DFT results

When cubic ordered Na0.75Li1.25Se (P-43m, cubic) is calculated with r²SCAN+D3(BJ) (remark: doubtful: the cell and its end members may not have kept one structure), the ΔH_mix relative to Li2Se (Fm-3m) and Na2Se (Fm-3m) is 55.01 meV/atom.
We ran optB88-vdW on the (111) surface of fluorite-type CoSi2 (Fm-3m) (12.3 Å film) and found that its density of states within about 0.2 eV of the Fermi energy is 0.521 states/eV per atom.
When the monoclinic BaNi2As2(001) surface (C2/m, monoclinic) (4.0-Å-thick slab) is calculated with GGA-PBEsol, the density of states within about 0.2 eV of the Fermi energy is 0.622 states/eV per atom.
When the monoclinic GeSiN2O(001) surface (P2_1, monoclinic) (4.8-Å-thick slab) is calculated with WC, the electron affinity is 3.90 eV.
When the trigonal Cd3S2Te(11-20) surface (P-3m1, trigonal) (6.0-Å-thick slab) is calculated with rev-vdW-DF2, the calculated band-gap energy is 0.00 eV.
We ran DFT-LDA on orthorhombic MgZnGeS4 (Imma, orthorhombic) and found that its calculated band-gap energy is 0.00 eV.
When Pb2SO5 (C2/m) is calculated with PW91, the effective mass of electrons is 0.57 m_0.
When the rhombohedral CaInAlO4(11-20) surface (R3m, rhombohedral) (6.8-Å-thick slab) is calculated with GGA-PBEsol, the average nearest-neighbor distance ⟨dNN⟩ is 1.962 Å, the height difference between the highest and lowest nuclei in the film is 5.750 Å and the minimum interatomic distance is 1.768 Å.
When rhombohedral ordered SnS1.5Te0.25Se0.25 (R3m, rhombohedral) is calculated with GGA-PBEsol, the K0 is 39 GPa.
When the tetragonal Na2Au(101) surface (I4/mcm, tetragonal) (4.3-Å-thick slab) is calculated with r²SCAN+SOC (remark: doubtful: it includes the strain energy of another functional's geometry), the γ_surf is 0.39 J/m^2.
When the neutral O interstitial in triclinic ordered CdSe0.5Te0.5 (P1, triclinic) (supercell of 24 atoms) is calculated with HSE06@PBE, the calculated largest gap near EF is 1.233 eV and the calculated energy of the lowest unoccupied state relative to the highest occupied state is 1.233 eV.
We ran HSE06@PBE on the orthorhombic InGaAlAs3(010) surface (Imm2, orthorhombic) (6.2-Å-thick slab) and found that its calculated band-gap energy is 0.78 eV.
We ran BLYP on the neutral Li interstitial in monoclinic ZrO2 (P2_1/c, monoclinic) (24-atom supercell, Zr-rich conditions) and found that its formation energy E_f is 0.75 eV.
When a slab cut parallel to the (010) plane of SiO2 (thickness ~9 Å, Se replacing the outermost O atoms) is calculated with SCAN, the electron affinity is 4.93 eV.
We ran GGA-PBE on the tetragonal ScTaFeCo(110) surface (P4mm, tetragonal) (4.3-Å-thick slab) (remark: doubtful) and found that its spin polarisation near the Fermi level is -42.66 %.
We ran RPBE on half-Heusler HfNiSn (F-43m) and found that its calculated largest gap near EF is 0.445 eV and its calculated energy of the lowest unoccupied state relative to the highest occupied state is 0.445 eV. Experiment gives it a band gap of 0.49 eV (roughly, above 200 K, from the activation of conduction, on a single crystal).